orthorhombic Sb2Se3 in Pnma by r2SCAN+rVV10 -> E_form -0.29 eV per atom; vs measured: formation enthalpy -0.2645 eV/atom (orthorhombic, 298 K)
cubic hafnium(IV) nitride in I4̄3d by DFT-HSE06 -> E_form -1.65 eV per atom
rhombohedral zinc silicate in R3̄ by B3LYP -> E_form -2.29 eV per atom; vs measured: formation enthalpy -1636.7 kJ/mol (298 K)
In2BP3O12 in P63/m by DFT (LDA) -> E_form -2.41 eV per atom
monoclinic ZrO2 in P21/c by r2SCAN0 -> E_form -3.83 eV per atom; vs measured: formation enthalpy -1097.5 kJ/mol (baddeleyite, 298 K)
full-Heusler Ru₂TiGe by AM05 -> E_form -0.72 eV per atom
hexagonal zirconium trichloride in P6₃/mcm by HSEsol -> E_form -1.97 eV per atom; vs measured: ZrCl3 (phase not stated): formation enthalpy -170.7 kcal/mol (298 K)
perovskite potassium cobalt fluoride in Pm3̄m by LAK -> E_form -2.82 eV per atom
hexagonal DyCuGe in P6₃mc by vdW-DF3-opt2 -> E_form -0.73 eV per atom
AgI in F-43m by r2SCAN+D4 -> E_form -0.28 eV per atom; vs measured: formation enthalpy -14.91 kcal/mol (zinc blende (γ))
Sn2P2S6 in Pc by rev-vdW-DF2 -> E_form -0.41 eV per atom
tetragonal CsAuCl₃ perovskite in I4/mmm by DFT-PBEsol -> E_form -1.12 eV per atom
B2 YIr in Pm3̄m by r2SCAN+D4 -> E_form -0.86 eV per atom; vs measured: formation enthalpy -132 kJ/mol (powder, direct synthesis calorimetry at 1473 K)
C15 ZrCr2 in Fd-3m by B3LYP -> E_form 0.14 eV per atom
P2Se5 in P21/c by DFT-PBEsol -> E_form 0.01 eV per atom
monoclinic hydrogen trititanate in C2/m by DFT-r2SCAN -> E_form -2.67 eV per atom
monoclinic Rb₅Li₆B₁₁O₂₂ in C2 by PBE0 -> E_form -2.43 eV per atom
VMoO5 in P4/n by RPBE -> E_form -2.07 eV per atom
hexagonal cesium arsenide in P6₃cm by DFT-PBEsol -> E_form -0.30 eV per atom
V5Ge3 in I4/mcm by rVV10 -> E_form -0.28 eV per atom; vs measured: formation enthalpy -331.8 kJ/mol (tetragonal, 298 K)
cubic calcium zirconate by revTPSS -> E_form -3.16 eV per atom; vs measured: CaZrO3 (Pnma): formation enthalpy -1776 kJ/mol, or -3.682 eV/atom (powder, 298.15 K, hydrofluoric acid solution calorimetry)
monoclinic Re₄Si₇ in Cm by vdW-DF-cx -> E_form -0.43 eV per atom
orthorhombic CeRhAs in Pnma by revTPSS -> E_form -1.13 eV per atom
Mn3Si in Fm-3m by DFT-HSE06 -> E_form -0.03 eV per atom; vs measured: formation enthalpy -137 kJ/mol (298 K)